Simulation summary

| Crystal | Space group | System | Method | Remark | Volume per atom [A^3/atom] | measured |
|---|---|---|---|---|---|---|
| Cu3AsO2Se2 | C2, No. 5 | - | MACE-MPA-0 (machine-learned potential) | - | 17 | - |
| PNO | P-4, No. 81 | - | r2SCAN | - | 12 | - |
| Ba2Au2CoO2Se2 | I4/mmm, No. 139 | - | r2SCAN | doubtful | 20 | - |
| α-tellurium dioxide | P41212, No. 92 | (110) biaxial strain, ε = -1% | PBEsol | - | 14 | unstrained TeO2 (P41212): volume 14.70 Å³/atom (diffraction) |
| Hg3Zn2Te5 | I-4m2, No. 119 | under uniaxial strain of -1.2% in the [001] direction | PET-OMAD-S+D3(BJ) (machine-learned potential) | - | 31 | - |
| Sc2PdCu | P4/mmm, No. 123 | - | r2SCAN | - | 17 | - |
| Ba2AgAu4As3 | P-4m2, No. 115 | - | r2SCAN | - | 23 | - |
| SrLu2S2H4 | I4/mmm | +1% uniaxial strain along [100] | LDA | - | 14 | - |
| BaMgSe2 | P63/mmc, No. 194 | - | MACE-MPA-0 (machine-learned potential) | - | 28 | - |
| Ni5Ge | C2/m | - | MACE-MPA-0 (machine-learned potential) | - | 11 | - |
| ZrPtGa | P63/mmc, No. 194 | - | r2SCAN | - | 17 | - |
| yttrium oxide (Y2O3) | C2/m, No. 12 | - | HISS | - | 13 | Y2O3 (Ia-3): volume 15.07 Å³/atom (298 K, diffraction) |
| Ta2CoRu5 | I4/mmm, No. 139 | at 3 GPa | OFR2 | - | 14 | - |
| Mg3N2 | R-3c | - | PET-OMAD-S (machine-learned potential) | - | 12 | - |
| Sc3Si | Pm-3m, No. 221 | - | r2SCAN | - | 20 | - |
| TiWCu | P4/nmm, No. 129 | - | BEEF-vdW | - | 15 | - |